First-principles data

1. tetragonal barium titanate in P4mm, no. 99, biaxially strained by -0.75% in the (100) plane: PBE mean atomic volume 13.2 Å³/atom [measured: unstrained BaTiO3 (P4mm): volume = 12.86 Å³/atom (diffraction)]
2. LaBiIn2O6 in R32, no. 155: MACE-MPA-0 (machine-learned potential) mean atomic volume 14.4 Å³/atom